* LaAgAs (P63/mmc): HISS elastic stiffness constant C33 85.71 GPa, elastic stiffness constant C44 43.95 GPa, Voigt-Reuss-Hill Poisson ratio ν_VRH 0.278, aggregate compressional wave velocity VP 4.260 km/s, transverse wave speed cT in a polycrystalline solid 2.362 km/s, ΘD (elastic) 272.3 K
* CuSc2O (R3m), -3% biaxial strain in the (0001) plane: hybrid DFT (HSE06) calculated band gap 0.0 eV
* GaBNP (Pmc21): PET-OMAD-S (machine-learned potential) ΘD (elastic) 682.0 K
* Be3Mg3S5Te (P3m1): DFT (PBEsol) hole eff. mass (directional harmonic avg.) 0.383 m₀, Voigt–Reuss–Hill shear modulus 25.58 GPa, E_Hill 67.95 GPa, elastic stiffness constant C11 103.1 GPa, elastic stiffness constant C12 46.48 GPa
* CsTlBa2Br6 (R3): r²SCAN-L calculated minimum direct energy gap 4.561 eV
* Al5N3As2 (R3m): hybrid DFT (HSE06) calculated band gap 0.0 eV
* MgWO4 (Cmcm): DFT (r2SCAN) volume 13 A^3/atom [observed: MgWO4 (P2/c): volume 10.98 Å³/atom (diffraction)]
* Ca4AuGa (P4/mmm): WC electronic DOS in a window of about ±0.2 eV centered on the Fermi energy 0.688 states/eV per atom
* SrCaAu2Al2 (P-3m1): DFT (r2SCAN) electronic DOS in a window of about ±0.2 eV centered on the Fermi energy 0.557 states/eV per atom, direction-averaged ωp 4.934 eV, intraband plasma frequency ωp (E ∥ ab) 5.614 eV, c-axis Drude plasma frequency 3.160 eV, direction-averaged resistivity scaling figure of merit (ρ0λ) 14.30 10⁻¹⁶ Ω m², ρ0λ within the basal plane 11.41 10⁻¹⁶ Ω m²
* Na2InGaS4 (I-42m): DFT (r2SCAN) volume 25 A^3/atom
* Rb5AgO2Te (P4/mmm): hybrid DFT (HSE06) calculated minimum direct energy gap 2.415 eV
* BaCoSO (P21/m): PBEsol+SOC maximum site-projected spin moment 2.013 μ_B, largest orbital moment magnitude on any atom 0.188 μ_B [observed: BaCoSO (Cmcm): ordered moment 2.75 μB (for Co, at 3.5 K, by neutron diffraction, on a powder)]
* TaPtTl (F-43m): DFT (PBEsol) (remark: doubtful) hole eff. mass (directional harmonic avg.) 0.561 m₀
* K5Li3O4 (P-43m): DFT (r2SCAN) (remark: doubtful: the cell and its end members may not have kept one structure) alloy formation enthalpy from the Fm-3m parent compounds Li2O and K2O 346.0 meV atom⁻¹
* wolframite-type gallium orthotantalate: PET-OMat-S (machine-learned potential) volume 11 A^3/atom
* SrCaO2 (R-3m): hybrid DFT (HSE06) calculated minimum direct energy gap 5.157 eV
* NiB4 (R-3m): DFT (LDA) electronic DOS in a window of about ±0.2 eV centered on the Fermi energy 0.173 states/eV per atom
* Rh2Fe3 (I4/mmm): PET-OMat-S (machine-learned potential) heat of formation 0.0 eV per atom
* SrCu2O3 (Pmmn): hybrid DFT (HSE06) volume 13 A^3/atom
* LiHgSeI (R3m): DFT (r2SCAN) hole eff. mass (directional harmonic avg.) 0.141 m₀
* MgTlInSnS4 (I222): r²SCAN+rVV10 electron band mass 0.32 m₀
* GaAl3NAs3 (R3m): DFT (r2SCAN) mass per unit volume 4.075 g cm⁻³, ⟨dNN⟩ 2.250 Å, lattice constant a 3.836 Å, c lattice constant 37.36 Å, mean N-site bond distance (CN = 4) 2.174 Å
* TaZrCrRu (P4mm), with the lattice vectors of TaNbCrRu: DFT (r2SCAN) lowest Γ-point phonon frequency excluding acoustic modes (imaginary reported as negative) 123.7 cm⁻¹
* ReMn2Ga (Fm-3m): OFR2 calculated band gap 0.0 eV